RuAlSi2P5 [#1] | DFT (r2SCAN) | volume 17.0 Å³/atom
CaBi2O4 [P42/mbc] | DFT (r2SCAN) | volume 19.5 Å³/atom
KTa14Nb4Se4 [P4/mmm] | DFT (r2SCAN) | volume 19.9 Å³/atom
NiZn10Si9P20 [#82] | DFT (r2SCAN) | volume 18.8 Å³/atom
Bi2MnO4 [P42/mbc] | r2SCANh | volume 16.9 Å³/atom
Ta2OsAu [P4/nmm] | DFT (r2SCAN) | volume 16.9 Å³/atom
Cs3CuSi4 [#115] | hybrid DFT (HSE06) | volume 35.5 Å³/atom
Ba4LaSbSe4 [I4/m] | r2SCAN+rVV10 | volume 35.9 Å³/atom
Y2Sn(CN2)4 [#11] | DFT (r2SCAN) | volume 13.6 Å³/atom
Mg4Zn2As3N9 [#36] | HSEsol | volume 11.6 Å³/atom
Hf3InGaN2 [#10] | DFT (r2SCAN) | volume 15.5 Å³/atom
CsBa2Sr(CN2)(N3)F4 [#67] | r2SCAN+rVV10 | volume 18.0 Å³/atom
Mn2Co2Ni2SnGe [Amm2] | DFT (r2SCAN) | volume 12.9 Å³/atom
Rh2Bi [#194] | r2SCAN+rVV10 | volume 16.9 Å³/atom
BaNi5Ga3 [#51] | DFT (r2SCAN) | volume 16.0 Å³/atom
LiTa3Os4 [I41/amd] | DFT (r2SCAN) | volume 15.2 Å³/atom
MgZrSb [#129] | r2SCAN+rVV10 | volume 23.1 Å³/atom
PtTi2O6 [#136] | DFT (r2SCAN) | volume 10.6 Å³/atom
Ca3Y2Hf7Al2Te5 [#139] | DFT-PBEsol | volume 24.6 Å³/atom
TaW3N6 [Pmn21] | DFT (r2SCAN) | volume 10.5 Å³/atom
FeAl [R-3m] | DFT (r2SCAN) | volume 13.2 Å³/atom; vs measured: FeAl (Pm-3m): volume = 12.32 Å³/atom (diffraction)
LuAl(BO3)2 [#148] | DFT (r2SCAN) | volume 9.5 Å³/atom
In4Hf3O12 [P-1] | DFT (r2SCAN) | volume 12.3 Å³/atom
LaMoSbO6 [#52] | DFT (r2SCAN) | volume 14.8 Å³/atom